DFT results

Calculations on potassium calcium cobalt fluoride (K4CaCo3F12) (P-1, triclinic) with PBE+U yield a unit cell dimension a of 6.018 Å, a lattice parameter b of 6.047 Å and a unit-cell parameter c of 10.43 Å. Calculations on cadmium magnesium zinc selenide (CdMgZn2Se4) (P-42m, tetragonal) (+2.4% biaxial strain in the (110) plane) with DFT (PBE) (remark: without LO-TO splitting) yield a maximum zone-center phonon frequency (no LO-TO splitting) of 270 cm^-1. Calculations on Cd4Mg2S3Se3 (P3m1, trigonal) with PBEsol0 yield a computed band-gap energy of 2.64 eV. Calculations on iron silicide (FeSi) (P213, cubic) (on the lattice of OsSi) with revPBE yield a density of states N(E) averaged over approximately EF ± 0.2 eV of 0.917 states/eV per atom, a DOS spin polarization near EF of -73.83 % and a largest local spin magnetic moment μ_spin of 1.257 Bohr magnetons. With DFT-LDA, we obtain for a 2D sheet of In3GaSe3S (+1.2% biaxial strain in its plane) an ionisation energy of 6.15 eV. With DFT (PBEsol), we obtain for a sheet of VReSe4 an ionisation energy of 5.20 eV. Calculations on CdSnGe2O7 (C2, monoclinic) (+2% uniaxial strain along [100]) with r2SCAN meta-GGA yield a computed smallest direct gap of 2.694 eV. Calculations on gallium aluminum nitride (Ga5AlN6) (P3m1, trigonal) (-0.5% uniaxial strain along [11-20]) with DFT (PBE) yield a computed band-gap energy of 2.27 eV. Calculations on tin oxide (SnO) (P4/nmm, tetragonal) (on the lattice of PbO) with rev-vdW-DF2 yield a polycrystalline shear modulus in the Voigt-Reuss-Hill approximation of 16.73 GPa, a Young's modulus E in the Hill approximation of 37.79 GPa, a single-crystal elastic constant C11 of 54.89 GPa, a single-crystal elastic constant C12 of 45.97 GPa and a single-crystal elastic constant C13 of 1.32 GPa. Calculations on MgCdSn2O6 (Pmn21) with DFT (PBEsol) yield a largest O–ligand distance in the first coordination shell of 2.453 Å. Calculations on iron niobium selenide (FeNbSe4) (Cm, monoclinic) (+0.5% biaxial strain in the (100) plane) with DFT-LDA yield a DOS at EF of 0.364 states/eV per atom. Calculations on gold aluminum telluride (AuAlTe2) (I4/mcm, tetragonal) with PET-MAD-S 1.6 (machine-learned potential) yield an enthalpy of formation of -0.04 eV per atom. Calculations on bismuth titanium aluminum oxide (Bi2TiAlO6) (Amm2, orthorhombic) with DFT (PBE) (remark: doubtful: it includes the strain energy of another functional's geometry) yield an enthalpy of formation of -1.97 eV per atom. With DFT (PBE), we obtain for a sheet of NbWS4 (+1.5% biaxial strain in its plane) a density of states N(E) averaged over approximately EF ± 0.2 eV of 0.426 states/eV per atom, an E_strained − E_unstrained of 6.462 meV per atom and an average in-plane stress σ2D (+ tensile, − compressive) of 2.193 N/m. With DFT (PBE), we obtain for In2PSb (P-4m2) (P-4m2 order with 33% unlike pairs) an energy relative to the ordered Pmm2 structure of -3.583 meV per atom. With DFT (PBE), we obtain for cobalt boride (CoB) (Pnma, orthorhombic) (-1% uniaxial strain along [100]) (remark: doubtful) a density of states N(E) averaged over approximately EF ± 0.2 eV of 0.149 states/eV per atom. With DFT (PBE), we obtain for HfPtSi2 (Pmn21) (-3% biaxial strain in the (100) plane) a unit cell dimension a of 4.254 Å, a lattice parameter b of 5.596 Å, a unit-cell parameter c of 5.134 Å, a crystal density of 11.68 g/cm³, a mean NN distance of 2.573 Å and a shortest Si–neighbor distance in the first coordination shell of 2.532 Å. With WC, we obtain for wurtzite MgS (started as wurtzite) (remark: doubtful: it includes the strain energy of another functional's geometry) an energy relative to the rock-salt phase of 71.25 meV per atom. Calculations on magnesium manganese selenide (MgMnSe2) (P-4m2, tetragonal) with DFT (PBE) yield a S-wave velocity of the polycrystalline material of 1.978 km/s and a θD from elastic constants of 224.3 K. With DFT (PBE), we obtain for a sheet of HfPbTe2Se2 a density of states N(E) averaged over approximately EF ± 0.2 eV of 0.399 states/eV per atom. When ScRh3B (Pm-3m) is measured, a = 4.078 Å (antiperovskite). Calculations on scandium rhodium boride (ScRh3B) (Pm-3m, cubic) with DFT (PBE) yield a crystal density of 8.660 g/cm³, a mean NN distance of 2.230 Å, a unit cell dimension a of 4.119 Å and an average distance from the Sc site to its 12 nearest neighbors of 2.913 Å. Measurements on PbTe (halite, Fm-3m) find an electron mass of 0.21 m_e (density-of-states). Calculations on PbTe (P63/mmc) with optB86b-vdW (remark: doubtful) yield an electron band mass of 0.17 m_0. Calculations on CaEuAl8 (Cmmm) with DFT (PBE) yield an atomic volume of 21.2 Å^3/atom. With DFT-LDA, we obtain for hafnium titanium oxide (HfTiO4) (P21/m, monoclinic) a computed smallest direct gap of 2.802 eV. With DFT (PBE), we obtain for copper zinc oxide (CuZn4O5) (R3m, rhombohedral) a magnetization M of 0.00 μB/atom. Calculations on Al4PAs3 (Amm2, orthorhombic) (-1.6% biaxial strain in the (001) plane) with DFT (PBEsol) yield a largest Al–ligand distance in the first coordination shell of 2.452 Å and a lattice strain Δd/d0 of the (001) planes of 1.597 %. Calculations on intermetallic GdFePt (Imma, orthorhombic) with PET-OMat-S (machine-learned potential) yield an enthalpy of formation of -0.63 eV per atom. With DFT (PBE), we obtain for a 2D sheet of hafnium titanium tin sulfide (Hf2TiSnS8) a computed band-gap energy of 0.55 eV. Calculations on tungsten molybdenum oxide (W2MoO9) (Cmmm, orthorhombic) (+1.6% biaxial strain in the (001) plane) with DFT (PBEsol) (remark: doubtful: the gap is so narrow that the bands may be inverted) yield an electron band mass of 0.23 m_0. Calculations on platinum boride (Pt5B) (I4/mmm, tetragonal) with DFT (PBE) yield an enthalpy of formation of -0.02 eV per atom. With DFT-LDA, we obtain for intermetallic NiAu (C2/m, monoclinic) a magnetization M of 0.15 μB/atom. As measured, LaNbO4 (monoclinic fergusonite, C2/c) has a band gap of 4.35 eV (powder, UV-vis diffuse reflectance). Calculations on lanthanum niobium oxide (LaNbO4) (Pmn21, orthorhombic) with LAK yield a computed smallest direct gap of 3.326 eV.